DFT results

formula & space group & system & method & remark & result & observed \\
\hline
CrGeO$_{3}$ & R$\bar{3}$ & - & MACE-MPA-0 (machine-learned potential) & doubtful: it relaxed to a cell whose proportions differ from the given one's by over 8%; without LO-TO splitting & highest Γ-point phonon frequency 518 1/cm & - \\
defect chalcopyrite CdIn2Se4 & I-4 & - & PET-MAD-S 1.6+D3(BJ) (machine-learned potential) & - & formation enthalpy -0.7 eV/atom & - \\
BaTi2HfO6 & R32 & at 6 GPa & PET-OMat-S (machine-learned potential) & - & cell volume per atom 12 Å³/atom & - \\
AlGa$_{5}$P$_{6}$ & P3m1 & +0.5% biaxial strain in the (0001) plane & PBE & without LO-TO splitting & highest Γ-point phonon frequency 438 1/cm & - \\
LuSe (lutetium monoselenide) & P6$_{3}$/mmc & - & BLYP & - & computed band gap 0.0 eV & - \\
CN$_{3}$Ti$_{4}$ & P4/mmm & -1% uniaxial strain along [001] & PET-OMAD-S (machine-learned potential) & - & cell volume per atom 9 Å³/atom & - \\
ordered W$_{0.5}$Mo$_{0.5}$Ge$_{0.5}$Si$_{1.5}$ & Cm & +4.5% uniaxial strain along [100] & PBEsol & - & cell volume per atom 14 Å³/atom & - \\
Al$_{6}$AsP$_{5}$ & P3m1 & at 2 GPa & PBEsol & - & dilatation ΔV/V -2.243 % & - \\
Hf$_{3}$N$_{8}$Si$_{3}$ & R3 & - & PET-OMat-S (machine-learned potential) & - & compression modulus 162 GPa & - \\
PtAuZn2Ge2 & R3m & - & PBEsol & - & cell volume per atom 18 Å³/atom & - \\
ordered Mg$_{0.5}$Zn$_{0.5}$Co$_{2}$O$_{4}$ & F$\bar{4}$3m & - & PBEsol+U & - & harmonic average of the effective mass of holes over crystal directions 3.200 m_e & - \\
ordered SnS$_{1.5}$Se$_{0.5}$ & Cm & Cm order with 33% unlike pairs & PBE+D3(BJ) & - & density ρ 4.907 g cm⁻³; mean nearest-neighbour (NN) spacing 2.604 angstrom; unit-cell edge length a 24.36 angstrom; b-axis lattice constant 3.706 angstrom; c-axis length 6.411 angstrom; cell angle beta (conventional cell) 105.2 ° & - \\
cubic barium titanate & - & - & GLLB-SC & - & computed lowest direct bandgap 3.817 eV & band gap 3.41 eV (thermal gap from high-temperature equilibrium conductivity (above 600 C), conductivity minimum vs PO2) \\
ordered Mg$_{0.25}$Cd$_{0.5}$Zn$_{0.25}$O & P3m1 & -1.5% biaxial strain in the (11-20) plane & r2SCAN+D4 & - & computed lowest direct bandgap 0.761 eV & - \\
Mo6InAs & Pm-3 & - & AM05 & doubtful: it includes the strain energy of another functional's geometry & formation enthalpy 0.1 eV/atom & - \\
SrLaFe2O6 & P4/mmm & spins ferromagnetic & PBEsol & - & cell volume per atom 11 Å³/atom & - \\
Al$_{5}$As$_{3}$GaP$_{3}$ & Cm & on the lattice of InAl5P3As3 & PBE & - & harmonic average of the effective mass of holes over crystal directions 0.235 m_e & - \\
FeSi-type manganese monosilicide & - & +2% uniaxial strain along [110] & PBE & - & cell volume per atom 12 Å³/atom & unstrained MnSi (P213): volume 11.82 Å³/atom (diffraction) \\
Al$_{2}$FeLaO$_{6}$ & Fm$\bar{3}$m & - & r²SCAN & not the ground state & formation enthalpy -2.7 eV/atom & - \\
InLi$_{2}$Pb & I4/mmm & - & PBE & - & formation enthalpy -0.3 eV/atom & - \\
AgAl & P3m1 & - & PBEsol & - & basal-plane resistivity scaling figure of merit (ρ$_{0λ}$) 10.38 10⁻¹⁶ Ω m²; out-of-plane (c-axis) ρλ product 12.73 10⁻¹⁶ Ω m² & - \\
ordered Mg$_{0.5}$Zn$_{0.5}$O & R3m & +2.4% biaxial strain in the (0001) plane & PBEsol & without LO-TO splitting & highest Γ-point phonon frequency 526 1/cm & - \\
ScAl3O6 & P-3m1 & -3% biaxial strain in the (0001) plane, other dimensions held & LDA & - & computed lowest direct bandgap 4.606 eV & - \\
Pb2ZrSnO6 & P4mm & - & PBEsol & - & harmonic average of the effective mass of holes over crystal directions 0.988 m_e & - \\